Calculations on InB4N3P2 (Cm, No. 8) with PBEsol (remark: without LO-TO splitting) yield a top optical phonon of 1198 cm⁻¹.
Calculations on Sc5AuS8 (F-43m) with PBEsol (remark: without LO-TO splitting) yield a top optical phonon of 386 cm⁻¹.
With PBEsol, we obtain for intermetallic CrFeCoSn (F-43m, No. 216) (remark: without LO-TO splitting) a top optical phonon of 247 cm⁻¹.
With r2SCAN, we obtain for MoAs (P63/mmc) (remark: without LO-TO splitting) a top optical phonon of 309 cm⁻¹.
Calculations on CSi3 (C2/m) with PBEsol (remark: without LO-TO splitting) yield a top optical phonon of 825 cm⁻¹.
With LDA, we obtain for alpha-TiPd (+1.2% (100) biaxial strain) (remark: without LO-TO splitting) a top optical phonon of 252 cm⁻¹.
Calculations on In3AlAs3Sb (R3m, No. 160) with r2SCAN (remark: without LO-TO splitting) yield a top optical phonon of 317 cm⁻¹.
With BEEF-vdW, we obtain for the lanthanum zinc oxide La2ZnO4 (I4/mmm, No. 139) (remark: without LO-TO splitting) a top optical phonon of 463 cm⁻¹.
Calculations on intermetallic VPd7 (Fm-3m, No. 225) with PET-OMat-S (machine-learned potential) (remark: without LO-TO splitting) yield a top optical phonon of 227 cm⁻¹.
Calculations on the thallium aluminum fluoride TlAlF4 (P4/mmm, No. 123) with HSE06 (remark: without LO-TO splitting) yield a top optical phonon of 636 cm⁻¹.
With r2SCAN, we obtain for the thallium sodium indium fluoride Tl2NaInF6 (I4/m, No. 87) (remark: without LO-TO splitting) a top optical phonon of 506 cm⁻¹.
With r2SCAN, we obtain for Sc2InAlN4 (P4mm) (remark: without LO-TO splitting) a top optical phonon of 764 cm⁻¹.
Calculations on intermetallic LaCu2Sn3 (P6/mmm, No. 191) (at the lattice parameters of LaCu2Ga3) with MACE-MPA-0 (machine-learned potential) (remark: without LO-TO splitting) yield a top optical phonon of 326 cm⁻¹.
With HISS, we obtain for the zinc gallium oxide ZnGa2O4 (Cmcm, No. 63) (remark: without LO-TO splitting) a top optical phonon of 709 cm⁻¹. Measurements on ZnGa2O4 (Fd-3m) find a highest zone-centre phonon of 714 cm⁻¹ (Raman).
Calculations on the niobium tin oxide NbSnO4 (P213, No. 198) with r2SCAN (remark: without LO-TO splitting) yield a top optical phonon of 905 cm⁻¹.
Calculations on MgZnSi (F-43m) with AM05 (remark: without LO-TO splitting) yield a top optical phonon of 254 cm⁻¹.